formula	symmetry	case	theory	remark	result	experiment
Sc4AsS2	P21/m, monoclinic	-	GGA-PBEsol	doubtful: it relaxed to a cell whose proportions differ from the given one's by over 8%	density of states within about 0.4 eV of the Fermi level 0.585 states/eV per atom	-
ordered LaNiAs0.5P0.5	P-6m2, hexagonal	(11-20) face, d_slab = 4.1 Å	GAM	-	ionization energy 3.22 eV	-
Ga3NAsSb	Imm2, orthorhombic	(0 1 0) face, d_slab = 9.8 Å	r²SCAN+SOC	-	work function 3.91 eV	-
Ba3Sr3Ca	P63/m	-	PET-OMat-S (machine-learned potential)	-	shear modulus (Hill average) 4.25 GPa; Young's modulus (Hill average) 11.11 GPa; elastic constant C11 15.43 GPa; elastic constant C12 10.34 GPa; elastic constant C13 3.21 GPa; elastic constant C33 22.55 GPa	-
Ca3InN3	Cmcm, orthorhombic	(0 0 1) face, d_slab = 12.5 Å	r²SCAN+rVV10	-	electron affinity 3.13 eV	-
Ag5Cu4	Fmmm	-	GGA-PBEsol	-	density of states within about 0.2 eV of the Fermi level 0.285 states/eV per atom; shear modulus (Hill average) 36.38 GPa; Young's modulus (Hill average) 100.0 GPa; Poisson's ratio (Hill average) 0.375; longitudinal speed of sound in a polycrystal 4.216 km/s; transverse speed of sound in a polycrystal 1.885 km/s	-
SnHg3Se4	I-42m, tetragonal	(1 0 0) face, d_slab = 15.7 Å	GGA-PBEsol	-	surface energy 0.33 J/m2	-
ZrS2	R-3m	sheet, 4 layers	rVV10	-	ionization energy 6.52 eV	ZrS2 (P-3m1): ionisation energy 6.9 eV (single crystal, (001) face, photoemission threshold)
antifluorite Mg2Ge	Fm-3m, cubic	substitutional Ti impurity at the Mg site (Ti_Mg), 1 in every 32 substituted	r²SCAN	-	net spin moment of the cell 2 μB; largest spin moment on one atom 1.396 μB	-
Mg2Pt9Sb	P4/mmm, tetragonal	-	r²SCAN	-	density of states within about 0.4 eV of the Fermi level 0.586 states/eV per atom	-
ZnInF5	C2/c, monoclinic	substitutional Cl impurity at the F site (Cl_F) (site 1 of 3), 1 in every 20 substituted	HISS	-	computed widest gap near the Fermi level 6.159 eV; computed gap between filled and empty levels 6.159 eV	-
ordered NbW0.2Mo0.8	P4/mmm, tetragonal	(1 0 1) face, d_slab = 9.4 Å	r²SCAN	doubtful: the cells may differ in a second way, such as a distortion that only some of them made, so their differences needn't come from the stated change	work function 3.78 eV	-
Na2CdSiS4	I-42m	-	HSEsol	-	computed band gap 3.63 eV	-
Co3PtNi2	P3m1	(11-20) surface, 6.4 Å film	HSE	doubtful: it includes the strain energy of another functional's geometry	surface energy 1.63 J/m2	-
NbSn2	I4/mmm, tetragonal	(1 0 0) face, d_slab = 3.6 Å	PBEsol+DMFT	-	largest lasting moment of a d shell in the paramagnet 0.619 μB; largest instantaneous moment of a d shell 1.922 μB; mass enhancement of the quasiparticles 1.364	-
Al3BNP3	P1, triclinic	-	TASK	-	computed band gap 1.07 eV	-
Nb3Mo3SnGe	R3, rhombohedral	neutral Ge on the Mo site (Ge_Mo), supercell size: 32 atoms, reference: pure elements	HSE	doubtful: it includes the strain energy of another functional's geometry	defect formation energy 1.66 eV	-
MnGa12	Im-3, cubic	(0 0 1) face, d_slab = 11.2 Å	HSE	-	computed band gap 0.00 eV	-
BaNCOI	Pnma	(001) surface, 5.9 Å film	r²SCAN	-	electron affinity 1.81 eV	-
HfTi2Se	Cmcm, orthorhombic	(1 1 0) face, d_slab = 9.9 Å	rev-vdW-DF2	-	work function 3.48 eV	-
Ir3Ni	Pmmm, orthorhombic	-	TM	-	density of states within about 0.4 eV of the Fermi level 1.156 states/eV per atom	-
Zr5RuCo4	P4/mmm	-	r²SCAN+rVV10	doubtful: it includes the strain energy of another functional's geometry	energy of formation -0.41 eV/atom	-
Ti2Fe3Sb2	R3m, rhombohedral	(11-20) face, d_slab = 10.4 Å	GGA-PBEsol	-	electron affinity 4.14 eV	-
MgPb7Se4S4	Cm, monoclinic	-	GGA-PBEsol	-	mean electron mass 0.18 m_e	-